DFT results

r2SCANh gives monoclinic Lu1 O8 Sc1 Ta2 [P2] ((100) plane strained biaxially by +0.75%) a calculated band gap of 5.50 eV.
rVV10 gives orthorhombic Cl8 F3 H1 La4 [Imm2] (under 1.5 GPa pressure) a calculated band gap of 3.74 eV.
In experiments on CuBS2 (I-42d), the optical gap is 3.61 eV (at an unstated temperature, by diffuse reflectance, on a powder). HSE06 gives chalcopyrite CuBS2 ((100) plane strained biaxially by -1.6%) a calculated band gap of 2.65 eV.
r2SCAN0 predicts that trigonal Ga2 In2 P1 Sb3 [P3m1] (under 6 GPa pressure) (remark: doubtful) has a calculated band gap of 0.48 eV.